tetragonal rutile SnO2 by PBE+D3 => highest phonon at Γ with LO-TO splitting 726 cm⁻¹
cubic LaTi2Al20 (#227) by PBE0 => energy of formation -0.30 eV/atom
orthorhombic SmBiW2O9 (#62) by optB86b-vdW => lattice constant a 32.564 Å, lattice constant b 5.687 Å, lattice constant c 3.987 Å; vs experimental value: a = 32.38, b = 5.664, c = 3.996 Å (293 K, diffraction, on the paper's own axes)
δ′-LiAl3 (Pm-3m) by HSE06 hybrid DFT => elastic constant C33 148 GPa, elastic constant C44 39.9 GPa, elastic constant C66 39.9 GPa
CsCl-type TlBr by r2SCAN-L => calculated band gap 2.27 eV; vs experimental value: band gap = 2.68 eV
NaVSi2O6 pyroxene by MS2 => lattice constant a 9.671 Å, lattice constant b 8.699 Å, lattice constant c 5.298 Å, cell angle β 107.03 degrees; vs experimental value: a = 9.634, b = 8.741, c = 5.296 Å (on the paper's own axes)
rutile GeO2 (P42/mnm) by BLYP, Reuss's bound, as under hydrostatic pressure => bulk modulus 169 GPa; vs experimental value: bulk modulus = 265 GPa (rutile)
KTaO3 (Pm-3m) by HSE06 hybrid DFT => Debye temperature 625 K; vs experimental value: Debye temperature = 594 K (cubic perovskite, from elastic constants)
monoclinic KEuPSe4 (#11) by DFT (PBEsol) => spin moment of Eu 6.73 μB
hexagonal Ba4Ge3S9Cl2 (#173) by r2SCAN+D4 => volume 28.1 Å³/atom; vs experimental value: volume = 27.96 Å³/atom (293 K, diffraction)
tetragonal OsAl2 (#139) by r2SCAN+D3 => calculated least direct gap 1.49 eV
rhombohedral NaBO2 (#167) by r2SCANh => lattice constant a 11.833 Å, lattice constant c 6.340 Å; vs experimental value: a = 11.925, c = 6.439 Å (X-ray diffraction)
hexagonal LuCo3B2 (#191) by AM05 => longitudinal speed of sound 6.52 km/s, transverse speed of sound 3.78 km/s, Debye temperature 573 K; vs experimental value: Debye temperature = 476 K (calorimetric, specific heat)
EuO (Fm-3m) by r2SCAN meta-GGA => volume 16.0 Å³/atom; vs experimental value: volume = 17.01 Å³/atom (diffraction)
tetragonal ZrSiS (#129) by rVV10 => longitudinal speed of sound 7.01 km/s, transverse speed of sound 4.20 km/s, Debye temperature 529 K
cubic HgTe (#216) by B3LYP => TO phonon at Γ 90.2 cm⁻¹; vs experimental value: zone-centre TO phonon = 14.63 meV, or 118 cm⁻¹ (zinc blende, 290 K, neutron scattering)
W by optB88-vdW => longitudinal speed of sound 5.13 km/s, transverse speed of sound 2.76 km/s, Debye temperature 363 K; vs experimental value: longitudinal speed of sound = 5.22 km/s (polycrystal, 295 K), transverse speed of sound = 2.9 km/s, Debye temperature = 310 K (bcc, 298 K)
cubic HfRh (#221) by optB86b-vdW => longitudinal speed of sound 4.04 km/s, transverse speed of sound 1.32 km/s, Debye temperature 161 K; vs experimental value: HfRh (phase not stated): Debye temperature = 270 K (calorimetric, annealed 3 h at 1600 °C, low-temperature specific heat)
rhombohedral K3B6O10Br (#160) by r2SCAN meta-GGA => volume 13.1 Å³/atom; vs experimental value: volume = 13.12 Å³/atom (296 K, diffraction)
YAuGe (P63mc) by B3LYP => Debye temperature 262 K; vs experimental value: Debye temperature = 289 K (calorimetric, T^3 term of the low-temperature specific heat)
orthorhombic Li2GeO3 (#36) by r2SCANh => highest phonon at Γ with LO-TO splitting 919 cm⁻¹
β-AgI by BLYP => isotropic shear modulus 6.17 GPa, isotropic Young's modulus 16.8 GPa, isotropic Poisson's ratio 0.363, elastic constant C11 29.1 GPa, elastic constant C12 17.5 GPa, elastic constant C13 14.5 GPa; vs experimental value: shear modulus = 4.39 GPa (wurtzite, 298 K, Hill average of measured single-crystal constants, ultrasonic pulse), Young's modulus = 12 GPa (β), Poisson's ratio = 0.4 (β), C11 = 29.3 GPa (β, single crystal, 298 K, constant electric field), C12 = 21.3 GPa (β, single crystal, 298 K, constant electric field), C13 = 19.6 GPa (β, single crystal, 298 K, constant electric field)
orthorhombic LiMgVO4 (#63) by DFT (PBE) (remark: of the electrons alone, at long wavelengths) => refractive index 1.89, birefringence 0.0237
orthorhombic BaGd2ZnO5 (#62) by BLYP => volume 15.2 Å³/atom; vs experimental value: volume = 14.36 Å³/atom (diffraction)